We ran LDA+SOC on Ga₂Te₅ (I4/m) (applied [001]–[110] shear of +1.2%) and found that its calculated smallest direct gap is 0.916 eV. Experimentally, Ga2Te5 (I4/m) has a smallest direct gap of 1.36 eV (film, optical absorption corrected for scattering).
When Ag₂IrPd₅ (P2/m) is calculated with HSE, the calculated band gap is 0.00 eV.
When Al₂InYN₄ (I-4) is calculated with GGA-PBEsol, the bulk modulus is 157 GPa.
When Cr₃V (Fm-3m) is calculated with r2SCAN+rVV10, the density of states within about 0.4 eV of the Fermi level is 0.572 states/eV per atom and the energy of mixing from V and Cr in the Im-3m structure is -66.13 meV/atom.
We ran PET-OMAD-S (machine-learned potential) on PtSnSe₄ (Imma) and found that its formation energy is -0.38 eV per atom.
When K₂S₂O₅ (P2₁/m) is calculated with GGA-PBEsol, the static dielectric constant is 6.3.
When MgScCu2 (P4/mmm) is calculated with r²SCAN, the volume is 16.2 Å³ per atom.
We ran r2SCAN+rVV10 on GaMn₂V (I4/mmm) (remark: doubtful) and found that its net magnetic moment is 1.11 μB per atom. Measurements on GaMn2V (L2_1, Fm-3m) find a saturation moment per atom of 0.415 μB.